Calculated properties

| Crystal | Space group | Case | Functional | Calculated smallest direct gap [eV] | lab value |
|---|---|---|---|---|---|
| Ti2CaBaO6 | P4mm, tetragonal | +3% biaxial strain in (001), no Poisson relaxation | HSEsol | 3.730 | - |
| SnO2 | I4/m | - | vdW-DF-cx | 1.578 | SnO2 (P42/mnm): band gap 3.6 eV (300 K, optical) |